PET-OMAD-S (machine-learned potential) run on SiSn (space group P6₃mc) finished: elastic stiffness constant C44 = 26.56 GPa, Hill-averaged Poisson ratio = 0.284, empirically estimated Vickers hardness = 4.419 GPa, polycrystalline longitudinal sound velocity = 4.623 km/s, S-wave velocity of the polycrystalline material = 2.541 km/s, θ_D^el = 281.5 K
EAM (force field) run on CoNi₆Cu (space group P4/mmm) finished: elastic stiffness constant C44 = 118.6 GPa, Hill-averaged Poisson ratio = 0.298, polycrystalline longitudinal sound velocity = 5.618 km/s, S-wave velocity of the polycrystalline material = 3.011 km/s, θ_D^el = 449.6 K
GGA-PBE run on Cu (space group Fm-3m) finished: elastic stiffness constant C44 = 77.30 GPa, Hill-averaged Poisson ratio = 0.340, polycrystalline longitudinal sound velocity = 4.847 km/s, S-wave velocity of the polycrystalline material = 2.386 km/s, θ_D^el = 347.8 K; vs expt.: C44 75.4 GPa (fcc), Poisson's ratio 0.35 (298 K), longitudinal speed of sound 4660 m/s (sheet, grade M-1, acoustic wave velocities), transverse speed of sound 2325 m/s (fcc), Debye temperature 343 K (compiled low-temperature limit)
MACE-MPA-0 (machine-learned potential) run on TiSi₃C₄ (space group P3m1) finished: elastic stiffness constant C44 = 57.57 GPa, Hill-averaged Poisson ratio = 0.295, polycrystalline longitudinal sound velocity = 9.944 km/s, S-wave velocity of the polycrystalline material = 5.357 km/s, θ_D^el = 794.4 K
MACE-MPA-0 (machine-learned potential) run on AuZn₃ (space group P-6m2) finished: elastic stiffness constant C44 = 30.11 GPa, Hill-averaged Poisson ratio = 0.370, polycrystalline longitudinal sound velocity = 3.230 km/s, S-wave velocity of the polycrystalline material = 1.466 km/s, θ_D^el = 195.9 K
SevenNet-l3i5 (machine-learned potential) run on Pb₂TiSiO₆ (space group P4/mmm) finished: elastic stiffness constant C44 = 115.5 GPa
PET-OMat-S (machine-learned potential) run on ZnMn3Te4 (space group P-3m1) finished: elastic stiffness constant C44 = 10.62 GPa
GGA-PBE run on B2 LiPd finished: elastic stiffness constant C44 = 42.09 GPa, Hill-averaged Poisson ratio = 0.323, polycrystalline longitudinal sound velocity = 4.035 km/s, S-wave velocity of the polycrystalline material = 2.065 km/s, θ_D^el = 290.2 K
DFT-LDA run on Fe (space group Fm-3m) (remark: doubtful) finished: elastic stiffness constant C44 = 277.6 GPa, direction-averaged ω_p = 8.774 eV, direction-averaged ρλ = 2.998 10⁻¹⁶ Ω m², Hill-averaged Poisson ratio = 0.260, polycrystalline longitudinal sound velocity = 7.949 km/s, S-wave velocity of the polycrystalline material = 4.527 km/s; vs expt.: Fe (Im-3m): plasma energy 3.94 eV (from infrared Drude fit, optical), longitudinal speed of sound 5.95 km/s (polycrystal, 295 K), transverse speed of sound 3.24 km/s (polycrystal, 295 K); Fe (α, bcc, Im-3m): Poisson's ratio 0.28
PET-OMAD-S (machine-learned potential) run on RuCuAl (space group I4mm) finished: elastic stiffness constant C44 = 108.1 GPa, Hill-averaged Poisson ratio = 0.360
PET-OMat-S+D3(BJ) (machine-learned potential) run on Ga₄TeSe₃ (space group P3m1) finished: elastic stiffness constant C44 = 10.59 GPa
MACE-MPA-0 (machine-learned potential) run on Sr₂LaRuO₆ (space group R-3) (remark: not the ground state) finished: elastic stiffness constant C44 = 30.23 GPa, Hill-averaged Poisson ratio = 0.361, polycrystalline longitudinal sound velocity = 5.373 km/s, S-wave velocity of the polycrystalline material = 2.505 km/s, θ_D^el = 339.6 K
MACE-MPA-0+D3(BJ) (machine-learned potential) run on Al₄TeSeS₂ (space group P3m1) finished: elastic stiffness constant C44 = 11.96 GPa
PET-OMAD-S (machine-learned potential) run on 2H-Ge finished: elastic stiffness constant C44 = 36.91 GPa, Hill-averaged Poisson ratio = 0.217, empirically estimated Vickers hardness = 6.331 GPa, polycrystalline longitudinal sound velocity = 4.681 km/s, S-wave velocity of the polycrystalline material = 2.813 km/s, θ_D^el = 326.9 K; vs expt.: Ge (Fd-3m): Poisson's ratio 0.278 (close to -s12/s11, cube-axis value), longitudinal speed of sound 5.41 km/s, transverse speed of sound 3.1 km/s (293 K), Debye temperature 366 K; Ge (diamond, Fd-3m): Knoop hardness 780 kgf/mm² (300 K)
Stillinger-Weber (force field) run on CdHg3Zn2Te6 (space group P3m1) finished: elastic stiffness constant C44 = 13.82 GPa, Hill-averaged Poisson ratio = 0.337, polycrystalline longitudinal sound velocity = 3.141 km/s, S-wave velocity of the polycrystalline material = 1.559 km/s, θ_D^el = 164.4 K
MACE-MPA-0 (machine-learned potential) run on AlPO₄ (space group I-4) finished: elastic stiffness constant C44 = 17.51 GPa, Hill-averaged Poisson ratio = 0.116, polycrystalline longitudinal sound velocity = 5.131 km/s, S-wave velocity of the polycrystalline material = 3.381 km/s, θ_D^el = 433.9 K; vs expt.: AlPO4 (α-quartz type, P3121): Poisson's ratio 0.09 (298 K, Hill average from single-crystal constants, ultrasonic pulse), longitudinal speed of sound 5.29 km/s (298 K, Hill average from single-crystal constants, ultrasonic pulse), transverse speed of sound 3.55 km/s (298 K, Hill average from single-crystal constants, ultrasonic pulse), Debye temperature 492.5 K (298 K, from elastic constants, ultrasonic pulse)